DFT results

Crystal; Symmetry; Case; Theory; Remark; Result; expt.
cubic Ni; #225; -; LDA; -; magnetic moment 0.60 Bohr magnetons per atom; saturation moment per atom 0.6 μB (bulk value)
monoclinic In5N2As3; #5; -0.5% biaxial strain in the (001) plane; PET-MAD-S 1.6 (machine-learned potential); -; cell volume per atom 22.2 Å³ per atom; -
monoclinic Pb4SnS2Te3; #12; +1% biaxial strain in the (001) plane; HSE06; -; calculated smallest direct gap 0.485 eV; -
Fe3CoB2; Fmm2; +1.6% uniaxial strain along [010]; PBE; -; "distance from cobalt to the furthest atom in its first coordination sphere 2.694 Å; mean transverse strain ε_trans -0.385 %"; -
CrTa; Cmmm; on the lattice of GaTa; PBE; -; lowest optical-branch frequency at the BZ center (negative for an imaginary mode) 147.8 cm⁻¹; -
monoclinic ZrV3Si8; #8; -; SevenNet-l3i5 (machine-learned potential); -; formation enthalpy -0.41 eV/atom; -
BiAs3Se2Te4; -; two-dimensional (2D) nanosheet, on the lattice of BiSb3Se2Te4; PET-MAD-S 1.6 (machine-learned potential); -; lowest optical-branch frequency at the BZ center (negative for an imaginary mode) -70.89 cm⁻¹; -
Mo3S4Se2; -; sheet, +0.5% biaxial strain in its plane; r2SCAN; doubtful; ionisation energy 6.14 eV; -
rhombohedral Os2CdZn4Ga; #166; at 4 GPa; PBE; -; N(E) within ~0.2 eV of EF 0.382 states/eV per atom; -
Sn4GeSe10; P-3m1; +2.4% uniaxial strain along [1-100], other dimensions held; MACE-MPA-0+D3(BJ) (machine-learned potential); -; "strain-induced change in total energy 3.900 meV atom⁻¹; tension-positive uniaxial stress 2.029 GPa"; -
triclinic Re2O4Cl5; #1; -; LDA; -; magnetic moment 0.09 Bohr magnetons per atom; -
Co4Mn3Al; Im-3m; -; PBEsol; -; lowest optical-branch frequency at the BZ center (negative for an imaginary mode) 169.2 cm⁻¹; -
tetragonal RuCu; #123; -; MACE-MPA-0 (machine-learned potential); -; lowest optical-branch frequency at the BZ center (negative for an imaginary mode) 149.6 cm⁻¹; -
monoclinic SnSSe; #8; +2% biaxial strain in the (001) plane; r²SCAN+D3(BJ); -; cell volume per atom 25.3 Å³ per atom; -
monoclinic BeCd4Zn3Te8; #6; -; PET-MAD-S 1.6 (machine-learned potential); without LO-TO splitting; highest optical phonon frequency at Γ 416 cm⁻¹; -
cubic Mn2Sn2O7; #227; -; PBE+U; -; magnetic moment 0.73 Bohr magnetons per atom; -
cubic ZrO2; -; -; PET-MAD-S 1.6 (machine-learned potential); -; B0 246 GPa; ZrO2 (cubic, Fm-3m): bulk modulus 239 GPa (film, nanostructure, nanocrystalline, 5-10 nm grains, stabilizer-free, derived from indentation, nanoindentation)
hexagonal Nb2MoN3; #187; -3% uniaxial strain along [1-100]; r2SCAN; -; "N(E) within ~0.4 eV of EF 0.344 states/eV per atom; strain-induced change in total energy 16.19 meV atom⁻¹; tension-positive uniaxial stress -16.41 GPa"; -
rhombohedral Bi3As5; #160; -; PBEsol; -; calculated energy gap 0.00 eV; -
trigonal Hg2STe; #156; at 1.5 GPa; Stillinger-Weber (force field); -; cell volume per atom 28.2 Å³ per atom; -
orthorhombic Ti3CN2; #63; -; LDA; doubtful: it includes the strain energy of another functional's geometry; formation enthalpy -1.79 eV/atom; -
MgNiTi2O6; R3; -; PBEsol+U; -; magnetic moment 0.20 Bohr magnetons per atom; -
K2Hf2O5; Pnna; -0.75% biaxial strain in the (001) plane; PET-MAD-S 1.6 (machine-learned potential); -; "strain-induced change in total energy 1.171 meV atom⁻¹; mean in-plane stress σ∥ (positive = tensile) -1.675 GPa"; -
hexagonal Mg2STe; #186; -; PBEsol; -; calculated energy gap 1.45 eV; -
orthorhombic Sb2WO6; #41; -; LDA; -; cell volume per atom 13.1 Å³ per atom; Sb2WO6 (P-1): volume 14.04 Å³/atom (295 K, diffraction)
rhombohedral PbSb2O6; #146; -; SevenNet-l3i5 (machine-learned potential); -; lowest optical-branch frequency at the BZ center (negative for an imaginary mode) 28.72 cm⁻¹; -
rhombohedral Sc2YGa2N5; #160; -; PBEsol; -; formation enthalpy -1.21 eV/atom; -
monoclinic Sc2BiFeO6; #8; -; PBE+U; -; magnetic moment 0.50 Bohr magnetons per atom; -
monoclinic Ni3Sn4; #12; -0.5% uniaxial strain along [001]; LDA; -; N(E) within ~0.2 eV of EF 0.415 states/eV per atom; -
monoclinic In3Ga2AlN6; #8; +1% uniaxial strain along [001]; LDA; -; harmonic average of the effective mass of holes over crystal directions 0.262 m₀; -
orthorhombic TiSnO4; #30; -1.6% uniaxial strain along [010]; GLLB-SC; -; calculated energy gap 5.08 eV; -
orthorhombic SnGeO4; #65; +2.4% uniaxial strain along [010]; PET-OMat-S (machine-learned potential); -; lowest optical-branch frequency at the BZ center (negative for an imaginary mode) 70.28 cm⁻¹; -